LDA run on copper thiochromite (CuCr2S4) (space group P2/m) finished: electronic DOS in a window of about ±0.2 eV centered on the Fermi energy = 0.582 states/eV per atom, spin polarization P close to the Fermi level = 87.47 %, highest spin moment of any atom = 2.412 μB
SCAN run on IrWO6 (space group P4/mmm), ε_[001] = +2.4%, uniaxial finished: electronic DOS in a window of about ±0.2 eV centered on the Fermi energy = 0.402 states/eV per atom
PBEsol run on Si3C (space group P-4m2) finished: electronic DOS in a window of about ±0.2 eV centered on the Fermi energy = 0.150 states/eV per atom, average band velocity magnitude at E_F = 4.037 10⁵ m/s
PBEsol run on PdAuBi8 (space group C222), -0.75% uniaxial strain along [010] finished: electronic DOS in a window of about ±0.2 eV centered on the Fermi energy = 0.570 states/eV per atom, strain energy = 0.331 meV atom⁻¹, uniaxial stress (tension positive) = -0.418 GPa
PBE run on Ga2PdLu (space group Cmmm), in the LaPdGa2 lattice finished: electronic DOS in a window of about ±0.2 eV centered on the Fermi energy = 0.504 states/eV per atom
PBEsol run on SnVS3Se (space group P3m1) finished: electronic DOS in a window of about ±0.2 eV centered on the Fermi energy = 0.439 states/eV per atom, spin polarization P close to the Fermi level = 70.33 %, highest spin moment of any atom = 1.142 μB
PBE run on ZrHf2Se4Te2 (space group C2/m), +4.5% isotropic strain within the (100) plane (remark: doubtful) finished: electronic DOS in a window of about ±0.2 eV centered on the Fermi energy = 0.084 states/eV per atom
SCAN run on TiMo (space group Pm-3m) finished: electronic DOS in a window of about ±0.2 eV centered on the Fermi energy = 1.700 states/eV per atom, average band velocity magnitude at E_F = 4.339 10⁵ m/s, elastic modulus C11 = 250.7 GPa, elastic modulus C12 = 162.2 GPa, elastic modulus C44 = -7.58 GPa
PBEsol run on MoTaSe4, 2D sheet, in-plane uniaxial ε = -2%, ⊥ shortest lattice translation finished: electronic DOS in a window of about ±0.2 eV centered on the Fermi energy = 0.654 states/eV per atom, strain energy = 4.494 meV atom⁻¹, uniaxial membrane stress (negative in compression) = -2.021 N/m
PBE run on Ni3Mn (space group Pm-3m), in the MnPt3 lattice finished: electronic DOS in a window of about ±0.2 eV centered on the Fermi energy = 0.979 states/eV per atom, average band velocity magnitude at E_F = 2.860 10⁵ m/s, spin polarization P close to the Fermi level = -51.91 %, highest spin moment of any atom = 3.599 μB [lab value: unstrained Ni3Mn (alloy, Pm-3m): ordered moment = 3.2 μB (for Mn, Neutron diffraction)]
PBEsol run on Pt2Mo-type VNi2 (space group Immm), +2% uniaxial strain along [100] finished: electronic DOS in a window of about ±0.2 eV centered on the Fermi energy = 0.884 states/eV per atom, average band velocity magnitude at E_F = 3.284 10⁵ m/s, strain energy = 2.622 meV atom⁻¹, uniaxial stress (tension positive) = 3.371 GPa
PBEsol run on Si4GeSn3 (space group P2), +0.75% shear, axes [001] and [010] finished: electronic DOS in a window of about ±0.2 eV centered on the Fermi energy = 0.041 states/eV per atom, strain energy = 0.204 meV atom⁻¹, tangential stress = 0.345 GPa